Simulation summary

DFT-PBEsol gives GeO$_8$Si$_2$Sn (space group Pmmm) a static k value of 19.5. DFT-PBEsol gives InAl3O6 (space group R3) (-1% biaxial strain in the (0001) plane) a static k value of 11.3. DFT-PBEsol gives MoO$_4$Rb$_2$ (space group Fd$\bar{3}$m) a static k value of 7.0. DFT-PBEsol gives LiCa3MgB3N6 (space group R-3m) (+1.2% biaxial strain in the (0001) plane) a static k value of 17.3. DFT-PBE gives Ba$_2$O$_6$SnTi (space group Fm$\bar{3}$m) (+2% biaxial strain in the (001) plane, other dimensions held) a static k value of 62.9. DFT-PBE predicts that AgO$_2$Y (space group P6$_3$/mmc) (+3.6% biaxial strain in the (0001) plane) has a static k value of 12.7. PBE+D3(BJ) gives W3MoS8 (space group P-6m2) (-1.2% uniaxial strain along [0001]) a static k value of 12.3. DFT-PBE gives ordered MgSe$_{0.25}$Te$_{0.75}$ (space group P3m1) a static k value of 8.0. DFT-PBEsol gives RbCaInP2 (space group P-4m2) (remark: doubtful) a static k value of 10.6. DFT-PBEsol predicts that O$_4$PaY (space group I4$_1$/amd) (+4.5% biaxial strain in the (001) plane, other dimensions held) has a static k value of 34.8. When unstrained CSi (phase not stated) is measured, the static permittivity is 9.7 (substrate material). DFT-PBEsol gives 2H-CSi (+2.4% uniaxial strain along [1-100], other dimensions held) a static k value of 10.8. As measured, KNbO3 (Amm2) has a static permittivity of 1000 (single crystal, component paired with r42). DFT-PBE predicts that rhombohedral KNbO$_3$ has a static k value of 27.6. r2SCAN+D3(BJ)-ATM gives CuK$_5$Sb$_2$ (space group R$\bar{3}$m) (+2.4% biaxial strain in the (0001) plane) a static k value of 13.2. In experiments on unstrained BaO3Ti (P4mm), the static permittivity is 1700 (poled ceramic). DFT-PBEsol predicts that tetragonal BaO$_3$Ti (-1% biaxial strain in the (001) plane) has a static k value of 232.6. In experiments on AlSb (F-43m), the static permittivity is 12.04. DFT (r2SCAN) predicts that AlSb has a static k value of 11.5. DFT-PBEsol predicts that ordered Sc$_{0.5}$In$_{0.5}$N (space group R$\bar{3}$m) has a static k value of 42.9. When HfSiO4 (amorphous) is measured, the static permittivity is 11. DFT-PBEsol gives HfSiO4 (space group P-421m) a static k value of 30.9. DFT-PBEsol gives B$_2$MgO$_6$Zr (space group R$\bar{3}$) (on the lattice of MgB2TiO6) a static k value of 13.6. DFT-PBEsol predicts that BrCl$_2$Na$_3$ (space group P$\bar{6}$m2) (-1.5% biaxial strain in the (0001) plane) has a static k value of 6.3. DFT (r2SCAN) predicts that rocksalt MgSe (space group Fm$\bar{3}$m) has a static k value of 17.1. In the lab, unstrained SiO2 (amorphous, silica glass) shows a static permittivity of 3.8 (298 K). DFT-PBE gives orthorhombic tridymite (SiO2) (space group C2221) (-2.4% biaxial strain in the (001) plane) a static k value of 4.0. DFT-PBE predicts that Zn2TeSe (space group P-4m2) (+0.5% biaxial strain in the (100) plane) (remark: doubtful) has a static k value of 11.9. In the lab, NaN3 (R-3m) shows a static permittivity of 6.4. DFT-PBEsol gives NaN3 (space group C2/m) a static k value of 5.0. In the lab, ZnSe (F-43m) shows a static permittivity of 9.2 (zincblende). DFT-PBE gives zinc-blende ZnSe (space group F-43m) (remark: doubtful) a static k value of 10.9.